Calculated properties

Crystal, Space group, System, Functional, Remark, Maximum zone-center phonon frequency (no LO-TO splitting) [cm⁻¹], observed
Bi₄O₄SeTe, No. 12, -, MACE-MPA-0 (machine-learned potential), without LO-TO splitting, 412, -
rock salt indium nitride, -, fixed ScN cell, CHGNet 0.3.0 (machine-learned potential), without LO-TO splitting, 297, "InN (F-43m): highest zone-centre phonon 457 cm⁻¹ (film, Raman scattering)"
SrTiO₃ (STO), No. 38, "+3% strain along [001], no Poisson relaxation", PBE, without LO-TO splitting, 571, "unstrained SrTiO3 (cubic perovskite, Pm-3m): highest zone-centre phonon 546 cm⁻¹ (earlier experimental reports)"
MgCo₂O₃, No. 36, -, CHGNet 0.3.0 (machine-learned potential), without LO-TO splitting, 379, -
CuCoNiAl, No. 216, -, PET-OMat-S (machine-learned potential), not the ground state; without LO-TO splitting, 315, -
CsAuO, No. 63, -, PBEsol, without LO-TO splitting, 530, -
cooperite (platinum(II) sulfide), -, +1.8% [110]/[001] shear strain, r2SCAN, without LO-TO splitting, 472, -
Pb₂ZrHfO₆, No. 99, -, MACE-MPA-0+D3(BJ) (machine-learned potential), without LO-TO splitting, 748, -
MnFeCoNi, No. 10, -, MEAM (force field), without LO-TO splitting, 285, -
Li₂HCl, No. 127, -, PBE, without LO-TO splitting, 889, -
Hf₃Zr₂S₃Se₇, No. 156, -, MACE-MPA-0+D3(BJ) (machine-learned potential), without LO-TO splitting, 314, -
ordered Mg₀.₂₅Zn₀.₇₅O, No. 25, -, PBEsol, without LO-TO splitting, 552, -
HfNbSi2O8, I-4m2, -, PBE, without LO-TO splitting, 1005, -
ordered AlSe₀.₅S₀.₅, No. 187, "+1.6% biaxial strain parallel to (0001), zero out-of-plane strain", PET-OMat-S+D3(BJ) (machine-learned potential), without LO-TO splitting, 463, -
calcite-type magnesium carbonate, -, at p = 5 GPa, MACE-MPA-0 (machine-learned potential), without LO-TO splitting, 1430, "MgCO3 (R-3c) at ambient pressure: highest zone-centre phonon 1446 cm⁻¹ (single crystal, Raman)"
InGaAsSb, No. 25, -1.2% biaxial strain parallel to (001), PBE, without LO-TO splitting, 218, -